Crystal	Symmetry	Functional	Remark	Maximum zone-center phonon frequency (no LO-TO splitting) [cm-1]	lab value
SrRhTeO6	P-31c	r2SCAN	without LO-TO splitting	700	-
Sr4GeSe5	I4	r2SCAN+rVV10	has imaginary modes; without LO-TO splitting	189	-
strontium magnesium molybdenum oxide (Sr2MgMoO6)	P2_1/c, No. 14	r2SCAN	without LO-TO splitting	821	-
CaFe2O(BO3)2	R32, No. 155	r2SCAN+U	without LO-TO splitting	1243	-
vanadium(IV) telluride (VTe2)	C2/m, No. 12	r2SCAN+rVV10	without LO-TO splitting	264	-
SrTaAsO6	P312, No. 149	r2SCAN	without LO-TO splitting	768	-
LiInMo3O8	P3m1, No. 156	r2SCAN+U	without LO-TO splitting	791	-
Na6CoS4	P63mc	r2SCAN	without LO-TO splitting	306	-
Co3O2F4	P2_1/c, No. 14	r2SCAN+U	without LO-TO splitting	757	-
ZnCr2VO6	P1, No. 1	r2SCAN+U	without LO-TO splitting	680	-
disodium tetrasulfide (NaS2)	I-42d, No. 122	r2SCAN	without LO-TO splitting	473	highest zone-centre phonon 482 cm⁻¹ (powder, Raman)
BaInAlTe4	P4/nbm	r2SCAN+rVV10	without LO-TO splitting	318	-
TbAgTe2	P-42_1m, No. 113	r2SCAN+rVV10	without LO-TO splitting	154	-
zero-dimensional perovskite Cs4PbBr6	R-3c	r2SCAN+rVV10	without LO-TO splitting	126	Cs4PbBr6 (R-3c): highest zone-centre phonon 126 cm⁻¹ (film, Raman spectroscopy)
Ir2Al9	P2_1/c, No. 14	r2SCAN	without LO-TO splitting	466	-
RbSm3F10	Fm-3m	r2SCAN	without LO-TO splitting	491	-